Computed values

formula  symmetry  system  theory  remark  result  expt.
LiSrSi3  I4mm  -  r2SCAN  -  calculated electronic band gap 0.0 eV  -
Cd2 Te3 Tl2  Pnnm  -  r2SCAN  -  density 6.97 g/cm^3; atomization energy per atom 2.33 eV atom⁻¹  -
La2Ni8B2H  Cmm2  -  r2SCAN  -  cell volume per atom 12 A^3/atom  -
CsCaCl3  P63/mmc  -  DD-RSH-CAM with spin-orbit coupling  -  calculated electronic band gap 8.9 eV  -
ordered NiTe0.25Se0.75S  R3  -  r2SCAN  -  enthalpy of formation -0.3 eV atom⁻¹  -
Lu1 Ru1  Pm-3m  -  r2SCAN  -  incompressibility 136 GPa  -
Mn1 O3 V1  Cmcm  -  r2SCAN  -  density 4.93 g/cm^3; decomposition energy ΔE_d (compound minus competing phases) 99 meV/atom; atomization energy per atom 5.59 eV atom⁻¹; density of states at the Fermi level 0.23 per eV per atom  -
Ti2Pt2BeSi  Pmc21  no spin  r2SCAN+rVV10  -  density 10.40 g/cm^3; atomization energy per atom 6.06 eV atom⁻¹; density of states at the Fermi level 0.633 per eV per atom  -
ordered CsIn0.5Ga0.5F3  Fm-3m  -  HSE06 under pressure (with r2SCAN's cells and pressures)  -  change in the lowest direct HSE06 energy gap per unit volumetric strain 2.51 eV  -
Cl6 W1 Xe2  Fm-3m  -  r2SCAN+rVV10  -  cell volume per atom 34 A^3/atom  -
Al3 Co5 Ti3  P3m1  -  PBE  -  density 5.98 g/cm^3; decomposition energy ΔE_d (compound minus competing phases) 19 meV/atom; atomization energy per atom 5.24 eV atom⁻¹  -
Cs3 Mo1 O3  R-3  -  r2SCAN  -  density 4.97 g/cm^3; decomposition energy ΔE_d (compound minus competing phases) 36 meV/atom; atomization energy per atom 4.00 eV atom⁻¹  -
Be1 Fe2 W1  Fm-3m  -  PBE  -  enthalpy of formation -0.1 eV atom⁻¹  -
Fe4 Na5 O8  P-4  -  r2SCAN  -  cell volume per atom 13 A^3/atom  -
Au1 Cl1 Te2  Cmcm  -  r2SCAN+rVV10  -  enthalpy of formation -0.2 eV atom⁻¹  -
La13Sm3Mg4Cu4  R3m  -  PBEsol  -  f-electron excitation energy to the unoccupied bands in the Hubbard-I approximation 5.5 eV  -
Au4 Ir1 O4  C2/m  -  r2SCAN  -  cell volume per atom 15 A^3/atom  -
Ba1 F6 Si1  R-3m  -  HSE06  -  calculated lowest direct bandgap 10.17 eV  -
Ca1 Mn2 Na1 O4  C2/m  -  r2SCAN  the magnetic order is undecided  highest magnetic moment on any atom 4.17 μB; volume magnetization μ_0M 0.13 T; unsigned degree of spin polarisation at E_F 22 %; energy of the lowest non-ferromagnetic order relative to the ferromagnetic state -19 meV per magnetic atom  -
PO2Cl3  P21  -  r2SCAN+D4  -  density 2.08 g/cm^3; decomposition energy ΔE_d (compound minus competing phases) 183 meV/atom  -
Al1 Au1  P2_13  -  PBE  -  density 10.88 g/cm^3; decomposition energy ΔE_d (compound minus competing phases) 78 meV/atom; atomization energy per atom 3.57 eV atom⁻¹; density of states at the Fermi level 0.18 per eV per atom  Al1 Au1 (distorted MnP (B31) type, P21/m): density = 11 g/cm³ (X-ray density, Guinier X-ray diffraction)
Hf1 Se3 Tl2  P2_1/m  -  PBE  -  calculated lowest direct bandgap 0.75 eV  -
B3 H1 O5  Cmc2_1  -  PBE  -  density 2.89 g/cm^3; decomposition energy ΔE_d (compound minus competing phases) 99 meV/atom; atomization energy per atom 6.13 eV atom⁻¹  -
F1 N4 U5  I4/m  without spin polarization  r2SCAN  -  enthalpy of formation -1.4 eV atom⁻¹  -
F2 Li1 Tl1  C2/c  -  PBE  -  enthalpy of formation -2.3 eV atom⁻¹  -
Li1 Nb1 O6 W1  P-42_1m  -  r2SCAN  -  density 6.20 g/cm^3; decomposition energy ΔE_d (compound minus competing phases) 4 meV/atom; atomization energy per atom 6.25 eV atom⁻¹  -
Cu2 Mn1 O6 Ta1  C2/m  -  r2SCAN  -  highest magnetic moment on any atom 2.82 μB; volume magnetization μ_0M 0.23 T; unsigned degree of spin polarisation at E_F 100 %; energy of the lowest non-ferromagnetic order relative to the ferromagnetic state 768 meV per magnetic atom  -
Cu2 Mn3 O8  C2/m  -  r2SCAN  -  calculated lowest direct bandgap 0.78 eV  -
Cu3 K1 S2  C2/m  -  PBE  -  cell volume per atom 18 A^3/atom  volume = 18.23 Å³/atom (diffraction)
ordered PBr3.5Cl5.5  P1  -  r2SCAN+D4  -  density 2.57 g/cm^3; decomposition energy ΔE_d (compound minus competing phases) 25 meV/atom  -
ordered Cs0.5K0.5H  P3m1  start: HSE06  G0W0 from HSE06  -  smallest direct quasiparticle gap from G0W0 on top of HSE06 5.75 eV; E_g^dir − E_g (HSE06+G0W0) 0.15 eV  -
SrBeAs2  Imm2  -  r2SCAN  -  cell volume per atom 21 A^3/atom  -